Computed values

InGaAl2N4 (Pmm2, no. 25) by DFT (PBE) -> a-axis lattice constant 3.410 Å, b 4.621 Å, c 5.968 Å, ρ 5.201 g/cm3, mean nearest-neighbour distance 1.930 Å
C3Si (P-4m2), -1% biaxial strain in the (001) plane by DFT (PBEsol) -> out-of-plane strain normal to (001) 0.420 %
NbMoS3Se (P3m1, no. 156) by optB88-vdW -> volume per atom 20.0 Å3/atom
MnFeCo6 (P4/mmm, no. 123) by WC -> magnetic moment per atom 0.76 Bohr magnetons per atom
HgMg3S4 (Cm) by DFT (PBE) -> m_e* 0.21 m₀
Li2TaNbO6 (R3), +1.6% uniaxial strain along [11-20] by PET-MAD-S 1.6 (machine-learned potential) -> volume per atom 10.6 Å3/atom
Ga5AlN6 (R3, no. 146), +1% strain along the [0001] axis, no transverse cell relaxation by DFT (PBEsol) -> harmonic average of the effective mass of holes over crystal directions 0.512 m₀, strain energy 1.264 meV atom⁻¹, σ (uniaxial, tension positive) 3.768 GPa
CrB-type ZrSi, (010) plane strained biaxially by -0.75% by DFT (PBE) -> a-axis lattice constant 3.747 Å, b 9.989 Å, c 3.737 Å, ρ 5.666 g/cm3, mean nearest-neighbour distance 2.585 Å, shortest Zr–X distance (X in the first shell) 2.729 Å; vs lab value: ZrSi (Cmcm): a = 3.752, b = 9.9, c = 3.749 Å (powder, Debye-Scherrer X-ray diffraction, on the paper's own axes); unstrained ZrSi (phase not stated): density = 5.65 g/cm³ (X-ray)
SnGe (Pmna), +1% biaxial strain in the (001) plane by DFT-LDA -> N(E) within ~0.2 eV of E_F 0.113 states/eV per atom
Ni3O4 spinel, +3.6% shear deformation between [001] and [110] by DFT (PBE) -> computed bandgap energy 0.00 eV
Sc2BiAlO6 (P-6m2) by DFT (PBEsol) -> formation energy per atom -2.63 eV/atom
Pb2HfTiO6 (P4mm), started as Cm by DFT (PBE) -> static k value 106.7
SnTiSe4, sheet by RPBE+SOC -> electron work function 5.58 eV
Mg4HfTiO8 (C2/m, no. 12) by r²SCAN+rVV10 -> volume per atom 11.1 Å3/atom
ZrRu3C (Pm-3m), +3% shear strain between [001] and [110] by SCAN -> N(E) within ~0.2 eV of E_F 0.269 states/eV per atom, strain energy 5.875 meV atom⁻¹, shearing stress (τ) 4.622 GPa
SnPbSi2O8 (Imm2, no. 44) by MACE-MPA-0+D3(BJ) (machine-learned potential) -> volume per atom 10.6 Å3/atom